First-principles data

Formula	Space group	Case	Functional	Remark	Result	observed
V3Ru	Fm-3m, No. 225	-	DFT (PBEsol)	-	cell volume per atom 12.9 Å³ per atom	-
Pb2ZrHfO6	Cm	on the lattice of Pb2ZrTiO6	DFT (PBE)	-	conduction-band effective mass 0.34 m₀	-
Co5Pd	P-3m1, No. 164	-	MACE-MPA-0 (machine-learned potential)	-	lowest zone-center optical phonon frequency (negative if imaginary) 33.22 cm⁻¹	-
Sc2YAlO6	P-6m2, No. 187	-	DFT (PBEsol)	-	calculated minimum vertical band gap 3.471 eV	-
ordered AlSe0.875S0.125	Pm, No. 6	-	DFT (LDA)	doubtful	conduction-band effective mass 0.40 m₀	-
ordered In1.5Al0.5O3	R3, No. 146	+1.5% uniaxial strain along [1-100]	DFT (PBEsol)	-	average transverse strain -0.501 %	-
La2CuGa	P4/mmm, No. 123	-	DFT (PBEsol)	-	calculated band gap Eg 0.00 eV	-
Pb2ZrSnO6	Amm2, No. 38	-1% biaxial strain in the (100) plane	PBE0@PBE	-	calculated minimum vertical band gap 4.475 eV	-
ScYO3	R3c	-	DFT (PBEsol)	without LO-TO splitting	highest optical phonon frequency at Γ 639 cm⁻¹	-
ordered Hf0.5Zr0.5Ge0.5Si0.5O4	I-4, No. 82	-2.4% uniaxial strain along [001], other dimensions held	revPBE	-	calculated band gap Eg 4.35 eV	-
rutile MgF2	P42/mnm	-	PBE+D3	without LO-TO splitting	highest optical phonon frequency at Γ 490 cm⁻¹	highest zone-centre phonon 515 cm⁻¹ (polarized Raman scattering at room temperature)
CaIn2Te4	I-4, No. 82	-	DFT (PBEsol)	-	bulk modulus B 17 GPa	-
Ag3AsO3	R3c, No. 161	+2% biaxial strain in the (0001) plane, other dimensions held	SevenNet-0 (machine-learned potential)	-	E_strain 4.426 meV per atom; mean in-plane stress σ∥ (positive = tensile) 2.289 GPa	-
rock-salt scandium monoantimonide	-	-	DFT (r2SCAN)	-	cell volume per atom 25.4 Å³ per atom	volume 25.05 Å³/atom (diffraction)
CaPb2Zr3O9	P4mm, No. 99	on the lattice of CaPb2Ti3O9	optB88-vdW	-	conduction-band effective mass 0.45 m₀	-
Ga5AlP6	P3m1, No. 156	-	HSE06@PBE	-	calculated minimum vertical band gap 2.261 eV	-
TeO3	R-3c	-	DFT (PBE)	-	lowest zone-center optical phonon frequency (negative if imaginary) 173.7 cm⁻¹	-
Mn5PtNi4	P4/mmm, No. 123	-	SevenNet-0 (machine-learned potential)	-	cell volume per atom 13.0 Å³ per atom	-
Cd3InAlO6	R3m, No. 160	on the lattice of Zn3InAlO6	DFT (PBEsol)	-	conduction-band effective mass 0.14 m₀	-
rock-salt InN	Fm-3m	-0.8% uniaxial strain along [001]	DFT (PBEsol)	-	cell volume per atom 12.8 Å³ per atom	unstrained InN (P63mc): volume 15.39 Å³/atom (diffraction)
ZrSe	P6_3/mmc, No. 194	-	MACE-MPA-0 (machine-learned potential)	-	ΔHf -1.28 eV atom⁻¹	-
HfSSe	P3m1, No. 156	-	PBE+D3(BJ)	-	ΔHf -1.51 eV atom⁻¹	-
MoCrC2	P6_3/mmc, No. 194	-1% biaxial strain in the (0001) plane	DFT (PBEsol)	-	calculated band gap Eg 0.00 eV	-
Mo2Re	Fmmm, No. 69	+1% biaxial strain in the (001) plane	DFT (PBEsol)	-	calculated band gap Eg 0.00 eV	unstrained Mo2Re (phase not stated): band gap 0 eV (a metal, no gap)